Calculated properties

Crystal	Space group	System	Functional	Remark	Result	experiment
amorphous In-Ga-Zn-O (In:Ga:Zn = 2:1:1)	-	O atom (neighbours Ga at 1.88 Å (which has 3 O), In at 2.10 Å (5 O), In at 2.15 Å (5 O); 3.01 Å from the defect) at an O vacancy with one H 2.3 Å away (charge -1; as H on metal; the missing O was bonded to 1 In and 2 Ga; the metals nearest to the vacant site are Ga at 1.7 Å, In at 1.7 Å, Ga at 2.2 Å, Zn at 3.2 Å and In at 3.2 Å)	r2SCAN ΔSCF	not checked against measurements; a learned potential made the glass; it may ionize in a larger cell; metals trap two of the electrons, and in HSE06 such forms are almost never as stable as charge +1; without the cell's charged background, about 0.2 eV higher per unit of positive charge	core-level O 1s binding-energy shift (relative to its element's mean in the defect-free film) -0.24 eV	-
4H-silicon carbide	-	(Cl_C + O_i) complex, 4H polytype, charge +1, Cs symmetry, atom: the defect's O, with 2 Si as neighbours	r2SCAN meta-GGA	the structure may be metastable in r2SCAN; may depend on the cell's size and k-points	on-site force constant (stiffest axis, with all other atoms held) 54.4 eV/Å²; on-site force constant (middle axis, with all other atoms held) 13.9 eV/Å²; on-site force constant (softest axis, with all other atoms held) 5.75 eV/Å²	-
the reaction SiH2I2* → SiH2I* + I* on Si-terminated Mo3Si(110) precovered with 17.0 O per nm²	-	1.35 nm² cell	rev-vdW-DF2	this method missed its lab check on clean surfaces' barriers; the surface itself rearranges; the layer rearranges into a lower form than its reference; it may split as it lands; the layer has a lower arrangement that the search missed; counts from the reactant's rearranged layer; the top may be too high, as its layer is in a higher form than the reactant's; the search may have missed a lower arrangement of the layer; may include a further rebuilding of the surface; only an estimate, as no saddle converged	activation barrier from the adsorbed reactant 1.38 eV	-
amorphous In-Ga-Zn-O (In:Ga:Zn = 4:1:1)	-	In atom (bonded to 6 O; 2.68 Å from the defect) at interstitial H (charge -1; as a hydroxyl; nearest metals Ga at 2.5 Å, Ga at 2.5 Å, In at 2.6 Å, In at 2.7 Å and In at 2.8 Å)	HSE06 on r2SCAN geometries	such values missed their lab check, which had only other elements; a learned potential made the glass; the structure isn't a minimum in HSE06; metals trap two of the electrons, and in HSE06 such forms are almost never as stable as charge +1	quadrupole coupling C_Q of ¹¹⁵In -259 MHz	-
zinc-blende CdTe	F-43m	Ge on Cd's site	DD-RSH-CAM	spin-orbit coupling matters here, and is left out	transition level above valence band (+2/+1) 0.72 eV; transition level below conduction band (+2/+1) 1.25 eV; transition level above valence band (+1/0) 0.98 eV; transition level below conduction band (+1/0) 0.98 eV	CdTe (F-43m): defect level below the conduction band = 0.95 eV (for Ge, deep donor, Cd site)
CH4 on GaAs(100) (2×2) with As dimers each bearing a single H	-	undissociated, 0.78 molecules/nm²	r2SCAN+rVV10	-	deformation energy of the surface 0.00 eV; deformation energy of the adsorbate 0.00 eV; interaction energy of the deformed adsorbate and surface -0.16 eV; nonlocal dispersion term of the adsorption energy -0.12 eV; zero-point energy change on adsorption 0.02 eV; highest harmonic wavenumber of the adsorbate 3145 cm-1	-
hydroxylated (001) surface of monoclinic HfO2, bearing 7.6 bridging OH groups per square nanometre	-	reaction O-H* + Ta(NMe2)5 → O-Ta(NMe2)4* + HNMe2 (first ligand exchange), 1.06 nm² slab cell	transition-state theory on r2SCAN+rVV10	this method missed its lab check on barriers; crowded by its periodic images	log10 of the rate constant of crossing the barrier in s⁻¹ (from the adsorbed state, 100 °C) 11.7; log10 of the rate constant of crossing the barrier in s⁻¹ (from the adsorbed state, 200 °C) 11.8; log10 of the rate constant of crossing the barrier in s⁻¹ (from the adsorbed state, 300 °C) 11.8; log10 of the rate constant of crossing the barrier in s⁻¹ (from the adsorbed state, 400 °C) 11.9	-
diamond(111), with one H on each top C atom, after adsorbing 9.1 O per nm²	-	removal of one surface atom as C(g), lateral cell area of 0.88 nm²	RPBE//r2SCAN+rVV10	not checked against measurements; an upper bound	removal energy (at the easiest site found, with any ligands taken from the surface) 11.01 eV	-
ZrO2(-111) (monoclinic, clean surface)	-	Ta atom (bonded to 5 Cl, and to O of the surface) of intact adsorbed TaCl5, 0.75 nm⁻² coverage	r2SCAN on r2SCAN+rVV10 geometries	-	Bader charge of Ta (ground state) 2.62 e; Bader charge of Ta (with the core hole, counting its charge) 2.34 e; adsorbate's gain of Bader electrons with the core hole (which overstates the charge transfer) 0.39	-
the reaction Mo(C6H6)2* → Mo(C6H6)* + C6H6* on Mo(110) precovered with 1.1 C6H6 per nm²	-	1.75 nm² cell	rev-vdW-DF2	this method missed its lab check on clean surfaces' barriers; the barrier may be too high, as the path starts above the reactants' lowest state; a lower path, on which other bonds change too, may exist; the path may rise further; any barrier to entering the layer is left out; only an estimate, as no saddle converged	energy of the transition state relative to the gas-phase reactant -0.18 eV	-
the reaction CH3CH2CH2CH* → CH3CH2CH2C* + H* on Si/Ti-terminated C54-TiSi2(131) (axes a < b < c)	-	-	r2SCAN+rVV10//rev-vdW-DF2	not checked against measurements	reaction energy (each species adsorbed separately) 0.15 eV	-
the aqueous equilibrium [Bi(CH3N5)(OH)(H2O)4]²⁺ ⇌ [Bi(CH3N5)(OH)2(H2O)3]⁺ + H⁺	-	ligand, in any protonation state: 5-aminotetrazolate	r2SCAN-D4/SMD//B3LYP-D4 with 12 explicit outer waters	the same calculation in ωB97M-V/SMD missed its lab check; the method's mean absolute error on like measurements is 2.6 log units	pKa at 25 °C -0.8	-
InGaZnO4 in the amorphous phase	-	O atom (bonded to 2 In and 1 Ga; 2.80 Å from the defect) at interstitial H (charge -1; as H on metal; nearest metals Zn at 1.6 Å, In at 1.9 Å, Zn at 2.5 Å, Ga at 3.5 Å and Ga at 3.5 Å)	LAK on r2SCAN geometries	such values missed their lab check; a learned potential made the glass; usually not the lowest form at this charge	quadrupole coupling C_Q of ¹⁷O 5.68 MHz	-
Ru(chd) adsorbed on Ru(10-15) precovered with 11.8 O per nm²	-	1.35 nm² cell, chd: 1,3-cyclohexadiene	rev-vdW-DF2	the layer rearranges into a higher form than its reference, and a lower one may exist; the search may have missed a lower arrangement of the layer	shortest bond from adsorbate Ru to surface Ru 2.57 Å; longest Ru-C bond length within the adsorbate 2.28 Å; longest C-C bond length within the adsorbate 1.54 Å	-
amorphous SiO2 surface with 4.1 OH groups per square nanometer	-	reaction O-H* + O-Ga(NMe2)2* → (O)2Ga(NMe2)* + HNMe2 (later ligand exchange; following O-H* + Ga(NMe2)3 → O-Ga(NMe2)2* + HNMe2; the grafted Ga is bonded to one O and one OH of the surface), periodic cell with a 1.45 nm² cross section	RPBE//r2SCAN+rVV10	r2SCAN+rVV10 missed its lab check on barriers; one patch of a glass that a learned potential made; the path ends above the lowest product, and the step's own rise may be far lower; the starting surface has a lower form	overall barrier (largest rise from any state to a later one, desorption included) 1.56 eV	-
Cl on O's site in amorphous Ga-Zn oxide (Ga:Zn = 2:1)	-	charge +1, as a chloride ion, with Cl bonded to Ga at 2.22 Å, Zn at 2.54 Å	r2SCAN meta-GGA	a learned potential made the glass	highest harmonic wavenumber of the defect's atoms, with the host held 319 cm-1; Bader charge of that Cl -0.64 e	-
Ge(111) with a single hydrogen atom chemisorbed on each first-layer germanium atom	-	etch step F2(g) → F (on a further Ge) + F (on the site's own Ge), with the surface's Ge-Ge and Ge-Ge (the named bond) parted, and Ge-H formed (the first reaction of F2 near the Ge-Ge back bond of (*Ge)3GeH), periodic slab with a lateral area of 1.25 nm²	r2SCAN+rVV10	not checked against measurements	reaction energy (from the separated reactants to the product) -4.19 eV	-
rutile germania	#136	Pd_Ge defect, lowest-energy structure taken separately for each charge	HSE06 hybrid DFT	the supercell may bias an open shell's anisotropy; not checked against measurements	slope of the formation energy with tensile biaxial strain in the (001) plane (charge -1, Fermi level at the valence band top) -196 meV/%; slope of the formation energy with tensile strain under uniaxial stress along [100] (charge -1, Fermi level at the valence band top) -54 meV/%	-
nickel (Ni)	#225	(1 0 0) face, without surface reconstruction	LDA on rescaled PBEsol geometries	not checked against measurements	work function 5.34 eV	work function = 5.22 eV ((100) face, photoelectric)
gas-phase formation of RuClI(CO)3 and HCl from RuCl2(CO)3 and HI by protonolysis	-	-	transition-state theory with Eckart tunneling on r2SCAN-D4//ωB97X-D3(BJ)	the same calculation in ωB97M-V missed its lab check on rates; in ωB97M-V at 300 °C it's limited by collisions, so only an upper bound; overstated, as the saddle lies below the reactants	log10 of the rate constant in cm³ molecule⁻¹ s⁻¹ (100 °C, high-pressure limit) -9.6; log10 of the rate constant in cm³ molecule⁻¹ s⁻¹ (200 °C, high-pressure limit) -9.6; log10 of the rate constant in cm³ molecule⁻¹ s⁻¹ (300 °C, high-pressure limit) -9.5; log10 of the rate constant in cm³ molecule⁻¹ s⁻¹ (400 °C, high-pressure limit) -9.6	-
In-Ga-O in the amorphous phase (In:Ga at. ratio 1:5)	-	Ga atom (bonded to 4 O; 2.99 Å from the defect) at an O vacancy (charge +2; the missing O was bonded to 3 Ga; nearest metals Ga at 2.1 Å, Ga at 2.4 Å, Ga at 3.0 Å, Ga at 3.1 Å and Ga at 3.6 Å)	r2SCAN meta-GGA	such values missed their lab check; a learned potential made the glass; includes a lasting rearrangement of the glass	quadrupole coupling C_Q of ⁷¹Ga -34.0 MHz; field-gradient asymmetry η 0.76	-
As substituted for Si at the coincidence interface of bilayer graphene on Pnma NiSi(010)	-	area per solute 1.13 nm², commensurate at 4:21 surface cells, twist angle of 12.6°, in-plane strains of 2.4% and 1% in the graphene	rev-vdW-DF2	not checked against measurements; an idealized interface, with no sites tried inside the graphene	segregation energy from a substitutional site in bulk NiSi (negative if bound) (most stable site) -1.22 eV	-
amorphous In-Ga-Zn-O (In:Ga:Zn = 1:2:1)	-	O atom (bonded to 1 In and 2 Ga at 1.85 to 2.10 Å), defect-free quenched configuration #6	HSE06 on r2SCAN geometries	such values missed their lab check; a learned potential made the glass	quadrupole coupling C_Q of ¹⁷O 7.12 MHz	-
BP (F-43m) with Ge on 3.12% of the P sites (1.3×10²¹ cm⁻³)	-	periodic array of neutral dopants, at the undoped r2SCAN lattice, no spin-orbit coupling	r2SCAN meta-GGA	not checked against measurements	dopant scattering potential for holes (rms matrix element times cell volume, between states 0.69 Å⁻¹ apart and 0.43 eV from the band edge) 73 eV Å³	-
CO2 adsorbed on Al-terminated Ni2Al3(10-11)	-	-	rev-vdW-DF2	this method missed its lab check on binding energies	harmonic free energy of adsorption at 10 Pa (200 °C) -0.68 eV; harmonic free energy of adsorption at 10 Pa (300 °C) -0.43 eV; harmonic free energy of adsorption at 10 Pa (400 °C) -0.18 eV	-
wurtzite gallium(III) nitride	-	(B_Ga + Li_Ga) complex, charge -1, C1 symmetry, local vibrational mode: the 8th highest of 9, in a phonon gap	r2SCAN meta-GGA	its lab check passed, but had no case like this	harmonic wavenumber 403 cm-1; harmonic wavenumber (⁶Li in place of ⁷Li at the defect's Li) 411 cm-1	-
SiH2N(CH3)2* dissociating to N(CH3)2* + SiH2* on Mo/Si-terminated tetragonal MoSi2 (110)	-	-	RPBE//rev-vdW-DF2	not checked against measurements	reaction energy (each species adsorbed separately) -0.05 eV	-
tetragonal (P42/nmc) Hf0.5Zr0.5O2 with N on 3.12% of the anion sites and compensating vacancies on 1.56% of the O sites	-	clamped to the polar phase's (001) plane at 0% biaxial strain, in its own lowest orientation, one quasi-random Hf16Zr16O61N2 cell	HSE06 on r2SCAN+rVV10 geometries	not checked against measurements	highest filled level relative to the polar Pca21 film's (aligned at the anions) 0.12 eV; lowest empty level relative to the polar Pca21 film's (aligned at the anions) 0.66 eV	-
transition state of the gas-phase protolysis SiH(N(CH3)2)3 + HCOOH → Si(N(CH3)2)3(OCHO) + H2	-	S = 0 pathway	ωB97X-D3(BJ)	-	Si-H distance (breaking bond) 1.64 Å; Si-H Mayer bond order (breaking bond) 0.54; H-O distance (breaking bond) 1.10 Å; H-O Mayer bond order (breaking bond) 0.62; Si-O distance (forming bond) 1.98 Å; Si-O Mayer bond order (forming bond) 0.59	-
AlN(10-10) with 1 ML of OH on Al and 1 ML of H on N (1 ML = one per top-layer atom of that element)	-	Al atom (bonded to 3 Cl, and to O of the surface) of intact adsorbed AlCl3, 1.08 nm⁻² coverage	PBEsol ΔSCF on r2SCAN+rVV10 geometries	not checked against measurements; the surface is metastable, as it has a lower form; a bond of the surface opens	core-level Al 2p3/2 binding-energy shift (relative to Al bonded to 3 Cl in gaseous AlCl3) -3.65 eV	-
rutile stannic oxide	#136	(Al_Sn + Al_Sn) complex, lowest-energy structure taken separately for each charge	HSEsol	the supercell may bias an open shell's anisotropy; not checked against measurements	slope of the formation energy with tensile biaxial strain in the (001) plane (charge 0) 152 meV/%; slope of the formation energy with tensile strain under uniaxial stress along [100] (charge 0, minimum over orientations) 27 meV/%; slope of the formation energy with tensile strain under uniaxial stress along [100] (charge 0, maximum over orientations) 33 meV/%	-
Al(acac)I2 on the Al-terminated NiAl(100) slab	-	acac: acetylacetonate	RPBE//rev-vdW-DF2	the same calculation in rev-vdW-DF2 missed its lab check on binding energies	harmonic free energy of adsorption at 10 Pa (200 °C) -0.21 eV; harmonic free energy of adsorption at 10 Pa (300 °C) 0.11 eV; harmonic free energy of adsorption at 10 Pa (400 °C) 0.42 eV	-